Simulation summary

PBEsol run on ScYTi2O6 (R32, no. 155), at 4.5 GPa finished: magnetization M = 0.18 Bohr magnetons per atom
MACE-MPA-0 (machine-learned potential) run on zuktamrurite (iron diphosphide), +4.5% biaxial strain in the (001) plane, other dimensions held (remark: without LO-TO splitting) finished: highest Γ-point phonon frequency = 354 cm-1
PBE run on PbCd4Se5 (Imm2, no. 44), -0.75% biaxial strain in the (010) plane finished: mean atomic volume = 31.6 Å³/atom
PBE run on ordered Hf0.5Zr0.5O2 (Cmmm, no. 65) finished: calculated electronic band gap = 3.78 eV
PBEsol+U run on La2TiVO6 (Fm-3m, no. 225) finished: magnetization M = 0.30 Bohr magnetons per atom
PBEsol+U run on NiBr2, sheet finished: VBM depth below vacuum = 6.62 eV
PBEsol run on rock-salt PbTe (Fm-3m), at 1 GPa finished: calculated minimum direct band gap = 0.602 eV [experimental value: PbTe (rocksalt, Fm-3m) at ambient pressure: smallest direct gap = 0.32 eV (300 K, direct)]
MEAM (force field) run on aluminum nitride (AlN), +1.5% biaxial strain in the (0001) plane, other dimensions held finished: strain energy = 7.464 meV per atom, average in-plane normal stress (+ tensile, − compressive) = 7.340 GPa
r²SCAN+D3(BJ) run on ordered Ge0.2Si0.8C (I-4m2, no. 119) (remark: doubtful) finished: directional harmonic mean hole mass ⟨1/m_h*⟩⁻¹ = 0.456 m_0
PBEsol run on K3BaSe2I (P4/mmm, no. 123) (remark: doubtful) finished: isotropically averaged refractive index n(λ → ∞) = 1.993
rev-vdW-DF2 run on α-tin monoselenide (Pnma, no. 62), +1.5% uniaxial strain along [100] finished: mean atomic volume = 27.5 Å³/atom [experimental value: unstrained SnSe (Fm-3m): volume = 27.27 Å³/atom (diffraction)]
PBE run on V3Fe3Sn2 (P-6m2) finished: length of lattice vector a = 5.557 Å, lattice parameter c = 4.406 Å, calculated density = 7.861 g/cm^3, mean nearest-neighbour distance = 2.564 Å, minimum first-shell coordination distance d_min of Fe = 2.485 Å, d_max from Fe to its first coordination shell = 3.072 Å